HSE run on MoWO6 (P4mm, tetragonal), Nb substituting for W (Nb_{W}), substitution level 1/4 finished: calculated width of the largest electronic gap close to EF = 0.889 eV, calculated occupied-unoccupied gap = 0.000 eV, net spin magnetization integrated over the cell = 1 Bohr magnetons, highest spin magnetic moment among all atomic sites = 0.100 Bohr magnetons
GGA-PBE run on Nb2LiNaO6 (R3, rhombohedral), Ti substituting for Nb (Ti_{Nb}) (site 1 of 2), dopant: Ti, 25% finished: calculated width of the largest electronic gap close to EF = 2.920 eV, calculated occupied-unoccupied gap = 0.000 eV
GGA-PBEsol run on rutile TiO2, neutral Ti vacancy defect (Vac_{Ti}), simulation box of 24 atoms (remark: doubtful: the moment doesn't fit the electron count, so bands are partly filled on this k-mesh) finished: calculated width of the largest electronic gap close to EF = 1.945 eV, calculated occupied-unoccupied gap = 0.000 eV; vs experimental value: undoped TiO2 (rutile, P42/mnm): band gap = 3.1 eV
r²SCAN run on ZnHgMgTe3 (Imm2, orthorhombic), Cl substituting for Te (Cl_{Te}) (next to 2 Hg and 2 Zn), dopant: Cl, 16.7% finished: calculated width of the largest electronic gap close to EF = 0.874 eV, calculated occupied-unoccupied gap = 0.000 eV
r²SCAN+D3(BJ)-ATM run on Zn2CdO3 (P63mc, hexagonal), neutral Zn vacancy defect (Vac_{Zn}) (site 1 of 2), simulation box of 48 atoms finished: calculated width of the largest electronic gap close to EF = 0.486 eV, calculated occupied-unoccupied gap = 0.042 eV
PBE0 run on SnTiS3Se (P3m1, trigonal), neutral S vacancy defect (Vac_{S}) (site 2 of 3), simulation box of 24 atoms (remark: doubtful: the cells may differ in a second way, such as a distortion that only some of them made, so their differences needn't come from the stated change) finished: calculated width of the largest electronic gap close to EF = 1.398 eV, calculated occupied-unoccupied gap = 1.398 eV
HSE run on SnSe2, atomically thin sheet finished: calculated width of the largest electronic gap close to EF = 1.454 eV, calculated occupied-unoccupied gap = 1.454 eV
r²SCAN run on rutile GeO2, neutral native O interstitial (O_{i}), simulation box of 24 atoms finished: calculated width of the largest electronic gap close to EF = 2.451 eV, calculated occupied-unoccupied gap = 2.451 eV; vs experimental value: undoped GeO2 (rutile, P42/mnm): band gap = 4.68 eV
PBE0 run on CeOS (P3m1, trigonal), neutral S vacancy defect (Vac_{S}) (site 3 of 3), simulation box of 36 atoms (remark: doubtful) finished: calculated width of the largest electronic gap close to EF = 1.097 eV
GGA-PBEsol run on AlN (Fm-3m, cubic), C substituting for N (C_{N}), dopant: C, 6.25% finished: calculated width of the largest electronic gap close to EF = 4.088 eV, calculated occupied-unoccupied gap = 0.000 eV; vs experimental value: undoped AlN (adamantine, P63mc): band gap = 6.2 eV (300 K)
GGA-PBE run on MgZnO2 (P3m1), Al substituting for Zn (site 1 of 3), 1 in 9 finished: calculated width of the largest electronic gap close to EF = 1.282 eV, calculated occupied-unoccupied gap = 0.000 eV; vs experimental value: MgZnO2 (alloy, P63mc): band gap = 4.5 eV (film)
PBE0@PBE run on HfZr3O8 (Amm2, orthorhombic), neutral Hf-on-Zr antisite defect (Hf_{Zr}) (site 2 of 2), simulation box of 24 atoms finished: calculated width of the largest electronic gap close to EF = 6.930 eV, calculated occupied-unoccupied gap = 6.930 eV
r²SCAN run on GaInAl2O6 (P-3m1, trigonal), Cl substituting for O (Cl_{O}) (next to 1 Al and 3 Ga), dopant: Cl, 16.7% (remark: doubtful: the moment doesn't fit the electron count, so bands are partly filled on this k-mesh) finished: calculated width of the largest electronic gap close to EF = 0.887 eV, calculated occupied-unoccupied gap = 0.000 eV
GGA-PBEsol run on Ge3Si3N8 (Imm2, orthorhombic), neutral N vacancy defect (Vac_{N}) (site 2 of 4), simulation box of 28 atoms finished: calculated width of the largest electronic gap close to EF = 1.277 eV, calculated occupied-unoccupied gap = 0.000 eV
PBEsol+D3 run on chalcopyrite MgSiP2 (I-42d, tetragonal), neutral Si vacancy defect (Vac_{Si}), simulation box of 32 atoms finished: calculated width of the largest electronic gap close to EF = 0.987 eV, calculated occupied-unoccupied gap = 0.987 eV; vs experimental value: undoped MgSiP2 (chalcopyrite, I-42d): band gap = 2.03 eV (298 K, pseudodirect, E perpendicular to c, photoconductivity)
GGA-PBE run on spinel In2CdO4, neutral Cd vacancy defect (Vac_{Cd}), simulation box of 28 atoms finished: calculated width of the largest electronic gap close to EF = 0.971 eV, calculated occupied-unoccupied gap = 0.024 eV